Calculated properties

Q: What does DFT-PBE give for monoclinic MnSnSbAsO₈ (Cm)?
A: The largest spin moment on one atom is 4.288 μB and the energy of mixing from MnSnAs2O8 and MnSnSb2O8 in the C2/m structure is 12.99 meV/atom.

Task: estimate the PBE+D3(BJ) result for an atomically thin sheet of rhombohedral MnBi₂Se₂Te₂ (R3̄m) (number of layers: 2).
Answer: largest spin moment on one atom 4.149 μB

Q: What does PBE+D3(BJ) give for Bi_S (site 2 of 2) in hexagonal tungsten sulfide selenide (WSeS) (P6̄m2) (1-in-12 replacement)?
A: The largest spin moment on one atom is 0.158 μB.

Task: estimate the LAK result for Ge substituting for N (site 3 of 3) in SrSi6N8 (Imm2) (1 in 16).
Answer: largest spin moment on one atom 0.254 μB

Q: What does DFT-r2SCAN give for cubic Mg₁₆O₁₅N (Im3̄m) (remark: doubtful)?
A: The largest spin moment on one atom is 0.481 μB.

Q: What does DFT-PBE give for Bi_Sn in rhombohedral zinc tin trioxide (ZnSnO₃) (R3c) (1-in-8 replacement)?
A: The largest spin moment on one atom is 0.143 μB.

Task: estimate the PBE+U result for LiMnNbO4 (P4322).
Answer: largest spin moment on one atom 4.631 μB

Task: estimate the DFT-r2SCAN result for hexagonal EuAg₅ (P6/mmm).
Answer: largest spin moment on one atom 6.577 μB

Q: What does DFT-PBE give for V_Ga (q = 0) (site 3 of 3) in monoclinic InGa₃AlAs₅ (Cm) (supercell of 30 atoms)?
A: The largest spin moment on one atom is 0.115 μB.

Task: estimate the DFT-PBE result for ScBi2FeO6 (R3).
Answer: largest spin moment on one atom 3.951 μB

Task: estimate the DFT-r2SCAN result for the (112̄0) face of rhombohedral copper chromium diselenide (CuCrSe₂) (R3m) (thickness t = 7.3 Å).
Answer: largest spin moment on one atom 3.315 μB

Q: What does DFT-PBE give for beta-manganese(II) pyrovanadate (remark: not the ground state)?
A: The largest spin moment on one atom is 3.826 μB.
When Mn2V2O7 (alpha, triclinic, P-1) is measured, the ordered moment is 5.19 μB (single crystal, for Mn, 4 K, single-crystal neutron diffraction refinement).

Task: estimate the DFT-r2SCAN result for rhombohedral CdCoC₂O₆ (R3̄).
Answer: largest spin moment on one atom 2.712 μB and energy of mixing from CdCO3 and CoCO3 in the R-3c structure -0.306 meV/atom

Q: What does DFT-PBE give for VNiSi (F-43m)?
A: The largest spin moment on one atom is 0.699 μB.

Task: estimate the DFT-PBEsol result for grattarolaite (Fe₃PO₇) (remark: not the ground state).
Answer: largest spin moment on one atom 4.045 μB
Experiment gives Fe3PO7 (R3m) an ordered moment of 4.3 μB (rhombohedral, non-centrosymmetric, powder, for Fe).

Task: estimate the rSCAN result for monoclinic sodium chromium oxide (NaCrO₂) (C2/m).
Answer: largest spin moment on one atom 2.811 μB